DFT results

DFT (r2SCAN) gives Ta6ZrC7 (Immm) an average volume per atom of 11.3 Å^3/atom.
Experiment gives AlAs (F-43m) a volume of 22.67 Å³/atom (diffraction). DFT (LDA) gives rock-salt aluminum arsenide an average volume per atom of 17.7 Å^3/atom.
rVV10 gives Ni11Ge2Te4 (#99) an average volume per atom of 16.0 Å^3/atom.
When unstrained Te (P3121) is measured, the volume is 34.00 Å³/atom (diffraction). DFT (r2SCAN) predicts that tellurium (Te) (#221) (-1% uniaxial strain along [110]) has an average volume per atom of 32.3 Å^3/atom.
DFT (LDA) gives 2H-WTe2 (P63/mmc) an average volume per atom of 23.9 Å^3/atom.
Experimentally, unstrained Mn2Sn (P63/mmc) has a volume of 15.23 Å³/atom (diffraction). PET-OMat-S (machine-learned potential) gives Ni2In-type Mn2Sn (P63/mmc) (+1% uniaxial strain along [1-100]) an average volume per atom of 16.1 Å^3/atom.
DFT (PBEsol) gives Ag2SnSi (Pmn21) an average volume per atom of 19.3 Å^3/atom.
In the lab, SiO2 (P6222) at ambient pressure shows a volume of 13.23 Å³/atom (diffraction). CHGNet 0.3.0 (machine-learned potential) gives high quartz (silica) (at 9 GPa) an average volume per atom of 13.1 Å^3/atom.
PET-OMat-S (machine-learned potential) predicts that CaIn2Si2 (#99) has an average volume per atom of 28.5 Å^3/atom.
PET-OMat-S (machine-learned potential) gives Ti3C2Ge MAX phase (at 3 GPa) an average volume per atom of 12.2 Å^3/atom.
DFT (PBE) gives ordered Na0.5Li0.5MnS2 (#6) (-3% biaxial strain in the (001) plane) an average volume per atom of 21.0 Å^3/atom.
BLYP predicts that Ga3Al3P4As2 (#25) has an average volume per atom of 23.1 Å^3/atom.
DFT (PBE) gives NaBiSe2 (Imma) an average volume per atom of 26.9 Å^3/atom.
DFT (PBE) gives HfSnW2N4O4 (#8) an average volume per atom of 14.1 Å^3/atom.
DFT (r2SCAN) gives Zr3WMo2N6 (#156) an average volume per atom of 11.2 Å^3/atom.
DFT (r2SCAN) predicts that barium aluminum tantalate (Ba2AlTaO6) (#225) has an average volume per atom of 12.7 Å^3/atom.